Calculated properties

DFT-PBEsol predicts that Cs4RbAgO2Te in P4/mmm, tetragonal has an elastic Debye temperature θD of 133.6 K.

DFT-HSE06 gives SrPdSb in P-6m2 an elastic Debye temperature θD of 181.5 K.

DFT-PBEsol predicts that W3Ti in P4/mmm has an elastic Debye temperature θD of 311.5 K.

DFT-PBEsol predicts that intermetallic Ti2MoRu in Fm-3m, cubic has an elastic Debye temperature θD of 405.4 K.

DFT-PBEsol gives intermetallic TaRu2Co in P4/mmm, tetragonal an elastic Debye temperature θD of 445.7 K.

DFT-PBEsol gives the titanium tantalum silicide TiTaSi2 in Pmc21, orthorhombic an elastic Debye temperature θD of 488.6 K.

DFT-PBEsol gives Zr4CN3 in Cmmm, orthorhombic an elastic Debye temperature θD of 698.3 K.

DFT-PBEsol gives WCo2Ni in I4/mmm an elastic Debye temperature θD of 474.8 K.

DFT-HSE06 gives Ba4MgS5 in R-3m an elastic Debye temperature θD of 235.9 K.

DFT-HSE06 gives intermetallic LiHf2Ti in P4/mmm, tetragonal an elastic Debye temperature θD of 277.1 K.

DFT-PBEsol gives intermetallic Ir2CuAl in P4mm, tetragonal an elastic Debye temperature θD of 366.5 K.

DFT-PBEsol predicts that NaAsSe2 in R3m has an elastic Debye temperature θD of 260.2 K.

DFT (LDA) gives K4H3Br in Pmmm an elastic Debye temperature θD of 263.8 K.

DFT-PBEsol gives In5GaAs2Sb4 in C2, monoclinic an elastic Debye temperature θD of 212.4 K.

DFT-PBEsol gives the lead calcium sulfide PbCaS2 in R-3m, rhombohedral an elastic Debye temperature θD of 292.8 K.

HISS gives SrPtBi2 in Cmmm an elastic Debye temperature θD of 154.0 K. When SrPtBi2 (orthorhombic LuNiSn2-type, Pnma) is measured, the Debye temperature is 173 K (ceramic, calorimetric, low-temperature heat capacity).

HSEsol predicts that intermetallic ScCuIn in P63/mmc, hexagonal has an elastic Debye temperature θD of 357.6 K.

DFT-PBEsol gives the magnesium scandium sulfide MgScS2 in R-3m, rhombohedral an elastic Debye temperature θD of 540.0 K.

DFT-PBEsol gives KAuS2 in P4/mbm an elastic Debye temperature θD of 182.4 K.

SevenNet-0 (machine-learned potential) gives BaSrB2S5 in P1, triclinic an elastic Debye temperature θD of 178.7 K.

DFT-PBEsol predicts that intermetallic Ag3Pt in I4/mmm, tetragonal has an elastic Debye temperature θD of 240.0 K.

DFT-PBEsol gives the cesium titanium selenide Cs2TiSe3 in Cmcm, orthorhombic an elastic Debye temperature θD of 155.0 K.

MACE-MPA-0 (machine-learned potential) predicts that AgCuIn2S2Te2 in C2 has an elastic Debye temperature θD of 184.2 K.

DFT-PBEsol gives the niobium vanadium nitride NbVN2 in Pmc21, orthorhombic an elastic Debye temperature θD of 874.9 K.